{"formula": "hexagonal RuWTiC", "sg": "P63mc, #186", "xc": "PW91", "volume [Å³ per atom]": 12.9}
{"formula": "hexagonal Rh3Mo", "sg": "P-6m2, #187", "experiment": "Rh3Mo (P63/mmc): volume = 14.02 Å³/atom (diffraction)", "xc": "DFT-PBEsol", "volume [Å³ per atom]": 13.9}
{"formula": "rhombohedral sodium yttrium sulfide", "sg": "R-3m, #166", "experiment": "volume = 22.49 Å³/atom (302 K, diffraction)", "xc": "DFT-PBEsol", "volume [Å³ per atom]": 22.1}
{"formula": "hexagonal VNbC2", "sg": "P-6m2, #187", "xc": "PET-OMat-S (machine-learned potential)", "volume [Å³ per atom]": 12.2}